Calculated properties

1. C15 YIr2 [No. 227]: DFT (LDA) atomic volume 17.1 Å3/atom; vs experiment: volume = 17.58 Å³/atom (diffraction)
2. strontium hexaboride (SrB6) [No. 221]: DFT-PBEsol calculated bandgap 0.00 eV; vs experiment: band gap = 1.0 eV (cubic hexaboride (CaB6 type), 20 K, ARPES)
3. IrPtAg2 [No. 123]: RPBE DOS within ~0.2 eV of E_F 1.044 states/eV per atom, avg. Fermi velocity v_F 3.878 10⁵ m/s, spin polarization ratio near the Fermi energy -22.03 %, largest single-site spin moment (m_max) 0.685 μ_B
4. GaAlP2 [No. 115], +1% equibiaxial strain in (001): SevenNet-0 (machine-learned potential) atomic volume 21.0 Å3/atom
5. L12 LaPd3 [Pm-3m], -3.6% biaxial strain in the (001) plane: AM05 calculated bandgap 0.00 eV; vs experiment: unstrained LaPd3 (Pm-3m): band gap = 0 eV (a metal, no gap)
6. Sr2ZnN2 [No. 139]: DFT-PBEsol (remark: doubtful) direction-averaged hole mass m_h (harmonic mean) 0.745 m₀
7. Ag2Sn [Fm-3m]: DFT-PBEsol atomic volume 21.9 Å3/atom
8. tungsten (W), -1% equibiaxial strain in (001): DFT (r2SCAN) basal-plane ρλ 8.734 10⁻¹⁶ Ω m², ρλ along the c-axis 8.743 10⁻¹⁶ Ω m², strain-induced change in total energy 5.474 meV per atom, mean biaxial stress (tension positive) -5.859 GPa